## hexagonal BN, +3% strain applied along the [11-20] axis
GW (G0W0@PBEsol) results
computed energy band gap: 4.96 eV
experiment: unstrained BN (h-BN, P63/mmc): band gap = 6.1 eV

## ZrSSe (space group P3m1)
DFT-LDA results
remark: doubtful: the gap is so narrow that the bands may be crossed or inverted
computed energy band gap: 0.03 eV
experiment: ZrSSe (P-3m1): band gap = 1.46 eV (single crystal, n-type, approximate)

## In4Al3P3As4 (space group R3m)
DFT (PBE) results
computed energy band gap: 0.26 eV

## cubic Ag7Li (space group Fm-3m), [001]–[110] shear strain: +4.5%
DFT (PBEsol) results
computed energy band gap: 0.00 eV

## monoclinic NbO8W3 (space group P2/m)
r2SCAN meta-GGA results
computed energy band gap: 0.00 eV

## trigonal AlF6LiSr (space group P312)
DFT (PBE) results
computed energy band gap: 7.26 eV
experiment: AlF6LiSr (P-31c): optical gap = 10.4 eV (optical absorption edge)

## orthorhombic Ca3GeS (space group Imma), -1.5% strain applied along the [010] axis
HSE06@PBE results
computed energy band gap: 1.00 eV

## monoclinic MnPS3 (space group C2/m), [010]–[100] shear strain: +5.4%
PBE0 results
computed energy band gap: 3.46 eV
experiment: unstrained MnPS3 (C2/m): band gap = 3.0 eV

## AlSi2S6 (space group C222)
DFT (PBEsol) results
computed energy band gap: 0.00 eV

## hcp Ir
MS2 results
computed energy band gap: 0.00 eV
experiment: Ir (Fm-3m): band gap = 0 eV (a metal, no gap)

## D03 GaMn3, treated as non-magnetic
DFT-LDA results
computed energy band gap: 0.00 eV
experiment: GaMn3 (tetragonal DO22, I4/mmm): band gap = 0 eV (a metal, no gap)

## monoclinic GePb4Sn3 (space group P2)
DFT-LDA results
computed energy band gap: 0.00 eV

## rhombohedral F12Li4PdPt (space group R-3m)
DFT (PBEsol) results
computed energy band gap: 1.63 eV

## tetragonal LaNaO6Ti2 (space group I-42m), +2.4% equibiaxial strain in (001)
PBEsol+U results
computed energy band gap: 2.25 eV

## monoclinic GeSb4SnTe8 (space group Cm), -1.5% equibiaxial strain in (100)
r2SCAN+rVV10 results
computed energy band gap: 0.00 eV

## Y2Ru2GeSi (space group Pmn21)
DFT (PBE) results
computed energy band gap: 0.00 eV

## hexagonal Ag2Ba2CS (space group P-6m2)
DFT (PBE) results
computed energy band gap: 0.00 eV

## rhombohedral Al2CoNi (space group R3m)
r2SCAN meta-GGA results
computed energy band gap: 0.00 eV

## monoclinic Cd2O4SnZn (space group Pm), +2.4% equibiaxial strain in (001)
TPSS results
computed energy band gap: 0.00 eV

## rhombohedral AgBiIP (space group R3m)
r2SCAN+D4 results
computed energy band gap: 0.32 eV

## orthorhombic AgCuPt (space group Imm2), P = 3 GPa
rSCAN results
computed energy band gap: 0.00 eV

## hexagonal AuCoIn (space group P63/mmc)
DFT-LDA results
computed energy band gap: 0.00 eV

## monoclinic GeO4Si (space group C2)
PBE0@PBE results
computed energy band gap: 7.05 eV

## monoclinic SSeW (space group Cm)
GW (G0W0@PBE) results
computed energy band gap: 1.24 eV
experiment: SSeW (P3m1): optical gap = 1.89 eV (film, 1 layer, 4 K, reflectance contrast and photoluminescence)

## monoclinic F2FeO2Sb (space group C2/c), P = 4 GPa
DFT-LDA results
computed energy band gap: 0.26 eV

## monoclinic Fe3Mn (space group C2/m), -0.75% strain applied along the [100] axis
TPSS results
computed energy band gap: 0.00 eV

## Ge3Si (space group Pmn21), +1.5% uniaxial strain along [001]
GFN1-xTB (tight binding) results
computed energy band gap: 0.00 eV

## orthorhombic Cu3PSb (space group Pmm2), fixed Cu3PAs cell
DFT (PBE) results
computed energy band gap: 0.00 eV

## tetragonal O6Pb2TiZr (space group P4mm), +2.25% strain applied along the [110] axis
DFT (PBE) results
computed energy band gap: 2.45 eV

## cubic AlLaO3 (space group Pm-3m)
DFT (PBE) results
computed energy band gap: 3.34 eV
experiment: AlLaO3 (amorphous): band gap = 5.6 eV

## NbSe2, freestanding sheet, biaxial in-plane strain ε = +0.75%
DFT-LDA results
computed energy band gap: 0.00 eV

## t-Te, +2.4% equibiaxial strain in (0001)
PBE+D3(BJ) results
computed energy band gap: 0.15 eV
experiment: unstrained Te (P3121): band gap = 0.33 eV (0 K)